Computed values

crystal, space group, system, theory, remark, result, measured
Ca2YAu2O4Cl, "P-3m1, no. 164", -, r2SCAN, -, elastic shear modulus 24 GPa; E 65 GPa, -
Mg6VMn3Fe5H30, "P1, no. 1", "neutral Mn vacancy, manganese chemical potential at its upper limit", r2SCAN, -, defect formation enthalpy ΔHf 1.03 eV, -
InN, Pnnm, -, r2SCAN, -, E_form -0.08 eV/atom, "InN (P63mc): formation enthalpy = -17 kJ/mol (298 K, Barin thermochemical tables)"
Sc4Hf3S12, "C2/m, no. 12", -, r2SCAN+D4, -, E_form -2.00 eV/atom, -
KBiO(SO4), P-1, (10-1) surface, r2SCAN, -, surface energy γ 0.24 J/m^2, -
RbAlGeO4, "P31c, no. 159", (10-10)-oriented surface, r2SCAN, -, ionization energy 4.48 eV, -
NbW2SeS4Cl, R3m, -, r2SCAN+rVV10, -, magnetization M 0.00 μB per atom, -
Ca2AuSb, "Fm-3m, no. 225", -, r2SCAN, -, magnetization M 0.00 μB per atom, -
Sr2HfO4, P42/ncm, -, r2SCAN, -, hole polaron level above the VBM 1.90 eV; EST (hole) 0.74 eV, -
CoPdPt2, R3m, -, r2SCAN, -, E_form -0.05 eV/atom, -
Th2Pt2PbSn, "P-4m2, no. 115", -, HSE06, -, computed E_gap 0.96 eV, -
Lu2OF4, "Pmc21, no. 26", site: Lu1, "an estimate of Ce³⁺'s light (PBEsol ΔSCF and a learned potential's force constants, scaled to measurement)", -, "estimated Eem (Ce³⁺, 5d→4f) 3.82 eV", -
Na3Y7Ge2S8, "P1, no. 1", -, HSEsol, -, E_form -1.87 eV/atom, -
Zn2Ti3Ta2O13, "P-1, no. 2", (01-1)-oriented surface, r2SCAN, -, surface energy γ 1.07 J/m^2, -
HfTi4N5, I4/mmm, (110) surface, r2SCAN, -, surface energy γ 1.44 J/m^2, -
Mg4Ni3Pt9, "Pm-3m, no. 221", -, BEEF-vdW, the magnetic order is undecided, magnetization M 0.19 μB per atom, -
AgVOF4, "P21/c, no. 14", -, r2SCAN, -, E_form -2.47 eV/atom, -
PaCu2Si2, "I4/mmm, no. 139", -, r2SCAN, -, atomic volume 15.6 Å³ per atom, -
HfTi2N3, "P63/mmc, no. 194", -, r2SCAN, -, crystallographic density Dx 8.59 g/cc; energy above the convex hull of competing phases 45 meV atom⁻¹; cohesive energy of the solid 6.91 eV/atom; density of states at the Fermi level 0.39 per eV per atom, -
InSn2Bi, "Pmmn, no. 59", (102)-oriented surface, r2SCAN+rVV10, -, surface energy γ 0.50 J/m^2, -
Zr3TaN2, "Cmcm, no. 63", -, r2SCAN, -, magnetization M 0.00 μB per atom, -
Pb4Zr3TiO12, I4mm, (001) surface, r2SCAN, -, surface energy γ 0.70 J/m^2, -
CsHf16C12Sb8, "P-3m1, no. 164", -, r2SCAN+rVV10, -, B0 64 GPa, -
TaVO3, "R3c, no. 161", -, r2SCAN, -, E_form -2.57 eV/atom, -